Calculated properties

r²SCAN run on RbAu2F7 (space group C2/c, No. 15) finished: zz component of the Au electric-field-gradient tensor in its principal axis system = -24.3 ×10²¹ V/m², gold electric field gradient (EFG) asymmetry parameter = 0.70
r²SCAN run on Ti4TaBi2 (space group I4/mcm) finished: paramagnetic Curie–Weiss temperature = 63 K
r2SCAN with spin–orbit coupling run on NiPt9Zn2 (space group P4/mmm, No. 123) finished: orbital magnetic moment of nickel with spins along c = 0.040 Bohr magnetons, Ni orbital magnetic moment (spin quantization axis along a) = 0.048 Bohr magnetons
r²SCAN run on Mg5AuIn (space group P4/mmm), 197Au Mössbauer spectrum finished: ΔEQ(Au) = 0.65 mm/s, zz component of the Au electric-field-gradient tensor in its principal axis system = 6.12 ×10²¹ V/m², gold electric field gradient (EFG) asymmetry parameter = 0.00
r2SCAN with spin–orbit coupling run on Ce2Fe17C3 (space group R-3m, No. 166) finished: magnetocrystalline anisotropy energy per unit volume = -0.35 MJ/m³, E_MCA = -0.032 meV per magnetic atom
r²SCAN run on YIrO5 (space group C2/c, No. 15) finished: zz component of the Ir electric-field-gradient tensor in its principal axis system = -17.6 ×10²¹ V/m², iridium electric field gradient (EFG) asymmetry parameter = 0.13, Ir quadrupolar coupling magnitude = 348 MHz, maximum iridium nuclear quadrupole resonance (NQR) frequency = 175 MHz
r2SCAN with spin–orbit coupling run on Co2RuInC (space group P4/mmm, No. 123) finished: magnetocrystalline anisotropy energy per unit volume = -1.89 MJ/m³, E_MCA = -0.36 meV per magnetic atom
HSE06 with spin–orbit coupling run on BaLa2TiN4 (space group Cmcm, No. 63) finished: σaa/τ at zero doping and T = 900 K = 0.00011 ×10¹⁸ per Ω m s, ratio of b-axis electrical conductivity to relaxation time at 900 K without doping = 7.3e-05 ×10¹⁸ per Ω m s, σcc/τ at zero doping and T = 900 K = 7.6e-05 ×10¹⁸ per Ω m s
r²SCAN run on Mn2FeGa (space group Imm2, No. 44) finished: minimum Mn–Ga interatomic distance = 2.61 Å
r²SCAN run on Y2PdAuGa4 (space group Amm2, No. 38), 197Au Mössbauer spectrum finished: ΔEQ(Au) = 0.88 mm/s, zz component of the Au electric-field-gradient tensor in its principal axis system = 8.11 ×10²¹ V/m², gold electric field gradient (EFG) asymmetry parameter = 0.35
G₀W₀@PBE run on sulvanite Cu3NbSe4 (space group P-43m), on the r2SCAN structure finished: computed E_gap = 2.36 eV [observed: band gap = 2.13 eV (optical)]
r2SCAN+rVV10 with HSE06 band edges run on P4/nmm BiOF(001) on Ia-3 Lu2O3(100) (remark: this method missed its lab check) finished: ΔEv (BiOF relative to Lu2O3) = -0.08 eV, ΔEc (BiOF relative to Lu2O3) = -1.71 eV